Simulation summary

## AlAg (P4/nmm)
rSCAN results
remark: doubtful: it includes the strain energy of another functional's geometry
ΔHf: -0.03 eV/atom

## 2H-SiC (P63mc)
PET-OMat-S (machine-learned potential) results
ΔHf: -0.26 eV/atom
expt.: SiC (phase not stated): formation enthalpy -65.3 kJ/mol, or -0.338 eV/atom (298 K)

## TaCu (Pm-3m), initial space group P4/mmm
PET-OMat-S (machine-learned potential) results
ΔHf: 0.19 eV/atom

## Ni₂PBr (P-6m2)
rev-vdW-DF2 results
ΔHf: 0.05 eV/atom

## ordered Hg₀.₅Zn₀.₅S (P6₃mc)
MACE-MPA-0+D3(BJ) (machine-learned potential) results
ΔHf: -0.50 eV/atom

## ordered Hf₀.₆Zr₀.₄O₂ (I4/mmm)
r²SCAN results
ΔHf: -3.81 eV/atom

## L21 MoCo₂Si
PBEsol results
ΔHf: -0.14 eV/atom

## KPtFeF₅ (Imma)
PBE+U results
ΔHf: -2.27 eV/atom

## L12 Cu₃Au (Pm-3m)
PBE results
ΔHf: -0.05 eV/atom
expt.: formation enthalpy -29 kJ/mol (320 K)

## NaPt₃B (P6/mmm)
PBEsol results
remark: doubtful: it includes the strain energy of another functional's geometry
ΔHf: -0.40 eV/atom

## CsGeBrCl₂ (P4/mmm)
PBE results
ΔHf: -1.32 eV/atom

## TaW₄GeSi₉ (I4mm)
PW91 results
remark: doubtful: it includes the strain energy of another functional's geometry
ΔHf: -0.26 eV/atom

## NaMg4Sc (F-43m)
PBEsol results
ΔHf: 0.13 eV/atom

## Ag₂CuSn (P2₁/m)
PBE results
ΔHf: 0.03 eV/atom

## Ba₃Al₂TiO₈ (Cm)
WC results
remark: doubtful: it includes the strain energy of another functional's geometry
ΔHf: -2.99 eV/atom

## CoAl (Cm)
LDA results
remark: doubtful
ΔHf: -0.45 eV/atom
expt.: CoAl (Pm-3m): formation enthalpy -110 kJ/mol